DFT results

At the M11-L level, GaAl2N3 (P6_3mc, no. 186) (at 4 GPa) shows a calculated min. direct gap of 3.888 eV. Experiment gives GaAl2N3 (alloy, P63mc) a band gap of 4.87 eV (film, optical transmittance and reflectance).

At the DFT (r2SCAN) level, W2Ti (Cmcm, no. 63) shows a min. optical phonon freq. at Γ (imag. as negative) of 118.5 1/cm.